First-principles data

[MACE-MPA-0 (machine-learned potential)] strontium titanium trioxide (#99): volume = 12.3 Å³ per atom; vs measured: SrTiO3 (Pm-3m): volume 11.85 Å³/atom (diffraction)
[PET-OMat-S (machine-learned potential)] Ba2Fe2OS2F2 (#139), -2.4% strain applied along the [001] axis: volume = 18.8 Å³ per atom; vs measured: unstrained Ba2Fe2OS2F2 (I4/mmm): volume 18.03 Å³/atom (diffraction)
[PET-OMAD-S (machine-learned potential)] YScInN3 (#164), under biaxial strain of +1% in the (0001) plane: volume = 12.8 Å³ per atom
[PET-MAD-S 1.6 (machine-learned potential)] Pb3CGe2 (#8): volume = 27.3 Å³ per atom
[DFT (PBE)] α-Ga4GeO8 (C2/m), at 3 GPa: volume = 11.1 Å³ per atom; vs measured: Ga4GeO8 (C2/m) at ambient pressure: volume 10.84 Å³/atom (diffraction)
[DFT (LDA)] aluminium arsenide: volume = 22.4 Å³ per atom; vs measured: volume 22.67 Å³/atom (diffraction)
[PET-MAD-S 1.6 (machine-learned potential)] GeSi11 (#8), under biaxial strain of +1.2% in the (001) plane: volume = 20.7 Å³ per atom
[r2SCAN+rVV10] NbFeP (#216): volume = 14.0 Å³ per atom